DFT results

With DFT (PBEsol), we obtain for PbGeO3 in Pm-3m (-2% uniaxial strain along [001]) a volume of 11.3 Å3/atom. Measurements on unstrained PbGeO3 (R-3) find a volume of 17.08 Å³/atom (293 K, diffraction).
With MACE-MPA-0 (machine-learned potential), we obtain for ordered In0.2Ga0.8Sb in R3m, No. 160 a volume of 31.1 Å3/atom.
Calculations on ordered Ga0.5Al0.5As0.5Sb0.5 in P3m1, No. 156 with DFT (PBEsol) yield a volume of 26.1 Å3/atom.
With PET-OMat-S+D3(BJ) (machine-learned potential), we obtain for ordered In0.75Ga0.25Se in Cm, No. 8 (+1.2% [010] uniaxial strain) a volume of 28.3 Å3/atom.
With GFN1-xTB (tight binding), we obtain for GaAl2As3 in P3m1, No. 156 ((0001) biaxial strain, ε = +2.4%) a volume of 23.2 Å3/atom.
Calculations on LaAu in Cmcm, No. 63 with DFT (PBEsol) yield a volume of 26.6 Å3/atom.
With DFT (PBE), we obtain for Au5Ag2 in R-3m, No. 166 a volume of 17.9 Å3/atom.
Calculations on HfZr3Ti2N6 in Cm, No. 8 ((001) biaxial strain, ε = +0.5%) with PET-OMat-S (machine-learned potential) yield a volume of 11.4 Å3/atom.
Calculations on EuIn2Si2 in P4mm, No. 99 (-1.2% [001] uniaxial strain) with PET-OMat-S (machine-learned potential) yield a volume of 29.1 Å3/atom.
Calculations on ordered Ba0.8Sr0.2ZrO3 in Cmmm, No. 65 with DFT (PBE) yield a volume of 15.0 Å3/atom.
With PET-OMat-S (machine-learned potential), we obtain for AgInSSe in Cc, No. 9 a volume of 27.0 Å3/atom.
With DFT (PBEsol), we obtain for CaC2 in R-3m, No. 166 a volume of 16.5 Å3/atom. As measured, CaC2 (P-1) has a volume of 16.32 Å³/atom (diffraction).
With DFT (PBE), we obtain for ordered Si0.25Ge0.75 in P3m1, No. 156 ((0001) biaxial strain, ε = +1.5%) a volume of 23.5 Å3/atom.
Calculations on NbWSSe3 in P3m1, No. 156 ((0001) biaxial strain, ε = +3%) with PBE+D3(BJ) yield a volume of 20.8 Å3/atom.
Calculations on CoNi4Si10 in R-3m, No. 166 (-0.75% [0001] uniaxial strain) with GFN1-xTB (tight binding) yield a volume of 14.6 Å3/atom.
Calculations on Al with DFT (PBEsol) yield a volume of 16.2 Å3/atom. Experiment gives it a volume of 16.60 Å³/atom (diffraction).
With MACE-MPA-0 (machine-learned potential), we obtain for ordered Mg0.2Zn0.8O in P3m1, No. 156 (ordered P3m1 structure with 10% unlike-atom pairs) a volume of 12.4 Å3/atom.
With PET-MAD-S 1.6 (machine-learned potential), we obtain for ordered GaP0.5As0.5 in R3m, No. 160 (ordered R3m structure with 25% unlike-atom pairs) a volume of 21.5 Å3/atom.
Calculations on WReSe4 in P-6m2, No. 187 with PBE+D3(BJ) yield a volume of 19.6 Å3/atom.
Calculations on NbWCr2N2 in P4/nmm, No. 129 (ordered P4/nmm structure with 0% unlike-atom pairs) with DFT (PBEsol) yield a volume of 10.7 Å3/atom.
With DFT (PBE), we obtain for LiZnN in P-43m a volume of 10.4 Å3/atom. In experiments on LiZnN (F-43m), the volume is 9.67 Å³/atom (diffraction).
Calculations on clinoenstatite (MgSiO3) in P21/c with DFT (PBE) yield a volume of 10.8 Å3/atom. As measured, MgSiO3 (P21/c) has a volume of 10.45 Å³/atom (diffraction).
With DFT (PBEsol), we obtain for KLiAgI3 in Pmm2, No. 25 a volume of 34.5 Å3/atom.
Calculations on GeCO4 in P4/nbm, No. 125 with SevenNet-l3i5 (machine-learned potential) yield a volume of 8.3 Å3/atom.
With DFT (PBEsol), we obtain for Ba3Al2In2 in Immm, No. 71 a volume of 35.6 Å3/atom.
Calculations on HfWCo in Fmmm, No. 69 ((100) biaxial strain, ε = +1.5%) with CHGNet 0.3.0 (machine-learned potential) yield a volume of 15.8 Å3/atom.
Calculations on MnCo2Ni in Pmma, No. 51 (+1% [010] uniaxial strain) with PET-OMat-S (machine-learned potential) yield a volume of 11.0 Å3/atom.
With PET-OMat-S (machine-learned potential), we obtain for LaRu3Si2 in P6/mmm, No. 191 ((10-10) biaxial strain, ε = +1%) a volume of 17.1 Å3/atom. In the lab, unstrained LaRu3Si2 (P63/m) shows a volume of 16.55 Å³/atom (diffraction).
Calculations on MoTiN2 in P-6m2, No. 187 with AM05 yield a volume of 9.6 Å3/atom.
With DFT (PBEsol), we obtain for MoW2O9 in Cmmm, No. 65 a volume of 14.9 Å3/atom.
Calculations on ReMoS2Te2 in P3m1, No. 156 ((0001) biaxial strain, ε = -2%) with PBE+D3(BJ) yield a volume of 19.4 Å3/atom.
With DFT (PBEsol), we obtain for PbSnO3 in Amm2 a volume of 13.8 Å3/atom. Experiment gives PbSnO3 (Fd-3m) a volume of 15.39 Å³/atom (diffraction).